Calculated properties

Within GGA-PBE, LiNaSe (space group F-43m, No. 216) is found to have a computed bandgap energy of 2.5 eV.
Within r2SCAN meta-GGA, CdPbSeTe (space group R3m, No. 160) (biaxial ε∥ = -1.5%, (0001) plane) is found to have a computed bandgap energy of 0.3 eV.
Ge2Bi2Te5 (space group Cm, No. 8) was studied in DFT-LDA, where its mean atomic volume equals 31 Å³/atom.
Within r2SCAN meta-GGA, VTl6KO6 (space group R-3m, No. 166) is found to have a largest local magnetic moment (spin contribution) of 0.000 Bohr magnetons.
ordered Mg2Ge0.5Si0.5O4 (space group F-43m, No. 216) (using the Mg4PbSiO8 cell parameters) was studied in GGA-PBEsol, where its average nearest-neighbour interatomic distance equals 1.866 angstrom and its average distance from the Ge site to its 4 nearest neighbors equals 1.820 angstrom.
Within rigid-ion Morse (force field), Ba4Ti3O10 (space group Cmce) (at 9 GPa) is found to have a mean atomic volume of 13 Å³/atom.
Within r2SCAN meta-GGA, ordered KTa0.5Nb0.5O3 (space group P4mm, No. 99) (biaxial ε∥ = +2%, (001) plane) is found to have an E_strained − E_unstrained of 12.25 meV/atom and an average in-plane stress (tensile positive) of 7.923 GPa.
TiNbHf2O8 (space group P-42m, No. 111) (uniaxially strained by +1.6% along [001]) was studied in GGA-PBE, where its largest local magnetic moment (spin contribution) equals 0.740 Bohr magnetons, its E_strained − E_unstrained equals 3.023 meV/atom and its σ_uniaxial (tensile > 0) equals 5.937 GPa.
NiFe (space group Pm-3m) was studied in DFT-LDA, where its mean atomic volume equals 11 Å³/atom. As measured, NiFe (P4/mmm) has a volume of 11.49 Å³/atom (diffraction).
Within PBE0, cubic K3Bi (space group Fm-3m) (+1% uniaxial strain along [110]) is found to have a computed bandgap energy of 1.4 eV.
Within vdW-DF, GeSi2N4 (space group P21/m, No. 11) (biaxial ε∥ = +1%, (001) plane) is found to have a conduction-band effective mass of 0.50 m₀.
In3Ru2Gd2 (space group Pnma, No. 62) was studied in PBE+U, where its E_f equals -0.3 eV/atom.